## MoO₂ (001) [Fd-3m], d_slab = 6.1 Å
r2SCAN results
vacuum work function: 5.09 eV
expt.: MoO2 (monoclinic distorted rutile, P21/c): work function = 5.15 eV (VLEED)